| Formula | Symmetry | System | Functional | Result | observed |
|---|---|---|---|---|---|
| YCo2B2 | I4/mmm, No. 139 | - | r2SCAN | volume 11.8 Å³/atom | volume = 11.84 Å³/atom (diffraction) |
| spinel MnSc2S4 | - | - | HSE06 | calculated Eg (direct) 2.36 eV | - |
| Ga2AlN3 | Imm2 | - | PBEsol, with the gap widened to HSE06's | optical dielectric constant ε∞ with the gap opened to match HSE06 4.8; total (electronic + ionic) dielectric constant with the gap shifted to that of HSE06 9.1 | - |
| Ca2W3O8 | Cm, No. 8 | - | strained cells' levels (r2SCAN, without spin-orbit coupling) | hole deformation potential Ξh 1.6 eV | - |
| Bi4GeTe7 | P-3m1, No. 164 | - | HSE06 | calculated Eg (direct) 1.01 eV | band gap = 0.21 eV (powder, temperature dependence of resistivity in the intrinsic region) |
| TiCr3Al2C2 | P3m1 | - | r2SCAN | E_f -0.28 eV per atom | - |
| Zn3Se2S | Cc | - | r2SCAN+rVV10 | magnetic moment per atom 0.00 μB per atom | - |
| Sc2GaSn3 | Amm2 | (113) surface | r2SCAN | specific surface energy 0.86 J/m² | - |
| HfTaC2 | R-3m, No. 166 | - | r2SCAN, with independent particles | 193 nm k value of the film 2.05; n (film, λ = 193 nm) 2.24 | - |
| MnNiAl2 | P4/mmm | - | r2SCAN | density ρ 5.48 g/cm³; formation energy ΔEcp relative to the most competing phases 9 meV atom⁻¹; cohesive energy 4.26 eV per atom; electronic DOS g(EF) 0.46 per eV per atom | - |
| Cd2ZnTe3 | Cc, No. 9 | - | MPB, on r2SCAN with the gap of HSE06 | min. pitch of two adjacent waveguides operating at 1550 nm 1404 nm | - |
| ScHf3N4 | Cmmm, No. 65 | - | r2SCAN | width of the transparency window above the lowest plasmon 0.15 eV; spectral width of the hyperbolic region 0.00 eV; C* 16; L* value 97; CIE a* -6; colour coordinate b* 15 | - |
| Sc4As3S | Cmmm | - | r2SCAN | volume 19.8 Å³/atom | - |
| VO (vanadium monoxide) | Pmmn, No. 59 | - | r2SCAN | mean linear thermal expansion coefficient at 300 K within the full quasi-harmonic approximation (r2SCAN) 8.4 10⁻⁶/K; percentage of the positive CTE contribution offset by negative-Grüneisen modes at 300 K (r2SCAN) 1 % | - |
| Ca3Rh2Bi3 | Cmcm, No. 63 | - | r2SCAN | spectral width of the hyperbolic region 0.00 eV; C* 7; L* value 71; CIE a* 4; colour coordinate b* 5; minimum plasma energy over polarizations 2.35 eV | - |
| Hf3CSb | Cmcm, No. 63 | - | r2SCAN | ρ(300 K) 37.2 micro-ohm cm | - |